Computed values

When B2 ScRu is calculated with GGA-PBEsol, the ρ is 7.619 g/cc, the nearest-neighbor distance averaged over all atoms is 2.744 Å, the length of lattice vector a is 3.169 Å and the average distance from the Sc site to its 8 nearest neighbors is 2.744 Å. In experiments on ScRu (Pm-3m), the density is 7.4 g/cm³ (B2) and a = 3.203 Å (experimental lattice constant quoted from earlier work).
When TiMoC (space group I-4m2, tetragonal) is calculated with PET-MAD-S 1.6 (machine-learned potential), the cell volume per atom is 13 Å^3/atom.
We ran r²SCAN on VZr2N3 (space group I4/mmm, tetragonal) (remark: not the ground state; doubtful) and found that its cell volume per atom is 11 Å^3/atom.
We ran LDA on Ti2Ag (space group I4/mmm, tetragonal) (with the lattice vectors of Ti2Cd) and found that its density of states N(E) averaged over approximately E_F ± 0.2 eV is 1.031 states/eV per atom and its Fermi-surface average of v_F is 2.788 10⁵ m/s.